Calculated properties

Compound	Symmetry	Method	Remark	Volume [Å³/atom]	experiment
Ta2ScLuO8	P2	DFT-PBEsol	-	12.0	-
Sn6Rh4Ba	I-42m	DFT-PBEsol	-	21.6	-
Au6Cu	I4/mmm	DFT-PBEsol	doubtful: the cells may differ in a second way, such as a distortion that only some of them made, so their differences needn't come from the stated change	16.2	-
GaPd2Y2	P4/mbm	PET-OMAD-S (machine-learned potential)	-	20.3	-
AlHg2CuTe3Se	Pc	PET-OMat-S (machine-learned potential)	-	30.6	-
PbMnTeO6	P312	DFT-HSE06	not the ground state	13.6	-
GaZrSe	P4/nmm	DFT-PBEsol	-	18.7	-
GaZn2Ti2Zr2Si	C222	PET-MAD-S 1.6 (machine-learned potential)	-	16.6	-
PdLaGe2	Cmcm	DFT-HSE06	-	21.0	-
SnWS3Se	C2/m	BEEF-vdW	-	24.5	-
ScYAsBi	R3m	DFT-r2SCAN	-	25.7	-
platinum monoboride	Fmmm	DFT-r2SCAN	-	13.7	PtB (P63/mmc): volume = 9.91 Å³/atom (diffraction)
ordered Cs0.5Li0.5I	P4/nmm	rev-vdW-DF2	-	41.5	-
TaTiRu2	P4/mmm	SevenNet-0 (machine-learned potential)	-	15.4	-
Cu3Sn	I4/mmm	PET-MAD-S 1.6 (machine-learned potential)	-	14.1	Cu3Sn (Cmcm): volume = 14.27 Å³/atom (293 K, diffraction)
Cs2TaF2Br4	C2/m	DFT-PBEsol	-	32.1	-
Ir2VNb	P4/mmm	PET-OMAD-S (machine-learned potential)	-	14.5	-
Ni4Cu3	I4/mmm	DFT-r2SCAN	-	10.9	-
Cu2STe	I-42d	DFT-PBEsol	-	20.2	-
OsFeSrO6	P312	DFT-PBEsol	doubtful	13.0	-
InZnScMg	F-43m	PET-OMat-S (machine-learned potential)	-	20.5	-
SnMgGeO3	Cm	DFT-r2SCAN	-	15.8	-
Cu3IrIn8	Pm-3m	PET-MAD-S 1.6 (machine-learned potential)	-	21.0	-
ZrRuCoAl	Imm2	DFT-HSE06	-	14.4	-
AuZnPt4Ni4Sc2	Pmm2	DFT-r2SCAN	-	14.8	-
ZrTaC2	Pmmn	mBEEF	-	11.8	-
Al2AgTi	I-4m2	r²SCAN+SOC	-	16.2	-
Cd2GeSe4	I-42m	PET-MAD-S 1.6 (machine-learned potential)	-	28.7	-
Al6FeMnSc8	I4/mmm	DFT-r2SCAN	-	19.0	-
Fe2PdMn5Co	Cm	PET-OMat-S (machine-learned potential)	-	11.9	-
InGa2Al2BAs6	Cm	DFT-HSE06	-	22.0	-
Hg5CdS2Se4	P1	PET-OMAD-S (machine-learned potential)	-	27.5	-